First-principles data

formula & space group & theory & remark & result & observed \\
\hline
BiCaO$_6$SrY & #2 & HSEsol & - & computed smallest valence-to-conduction band separation at the same k-point 4.35 eV; bandgap calculated with spin–orbit coupling (SOC) 4.16 eV; D$_{calc}$ 6.24 g cm⁻³; ΔE vs. competing phases 3 meV per atom & - \\
Sr2H3I & P-3m1 & HSE06 & - & computed smallest valence-to-conduction band separation at the same k-point 3.61 eV & - \\
sodium thorium molybdenum oxide (Na$_4$ThMo$_4$O$_{16}$) & #88 & HSE06 & - & computed smallest valence-to-conduction band separation at the same k-point 5.42 eV & - \\
samarium bismuth sulfide (SmBiS$_3$) & #62 & HSE06 & 4f levels left out & computed smallest valence-to-conduction band separation at the same k-point 2.31 eV & - \\
Ga3SiCN3 & Pmn21 & HSE06 & - & computed smallest valence-to-conduction band separation at the same k-point 3.47 eV & - \\
aluminium orthoborate & #9 & HSE06 & - & computed smallest valence-to-conduction band separation at the same k-point 6.85 eV & - \\
hexagonal Al$_4$C$_4$Si & - & r²SCANh & - & computed smallest valence-to-conduction band separation at the same k-point 2.74 eV; D$_{calc}$ 3.05 g cm⁻³; ΔE vs. competing phases 52 meV per atom & smallest direct gap = 3.2 eV (hexagonal wurtzite-type Al4C4Si, phase modulated spectroscopic ellipsometry), density = 3.03 g/cm³ (hexagonal) \\
tetragonal double perovskite barium yttrium tantalate & - & HSE06 & - & computed smallest valence-to-conduction band separation at the same k-point 5.11 eV; D$_{calc}$ 7.09 g cm⁻³; ΔE vs. competing phases -64 meV per atom & Ba2YTaO6 (Fm-3m): band gap = 4.6 eV (powder, diffuse reflectance) \\